Computed values

We ran r2SCAN+rVV10 on the Ru_{Se} defect (site 2 of 2) in 3R-GaSe (1/14 substitution) and found that its substitutional energy is 4.50 eV.
When a two-dimensional structure of Sb2SeTe2 (space group P-1) (N = 2 layers) is calculated with LDA, the calculated bandgap energy is 0.40 eV. When bulk Sb2SeTe2 (alloy, R-3m) is measured, the band gap is 0.42 eV (98 K, FTIR).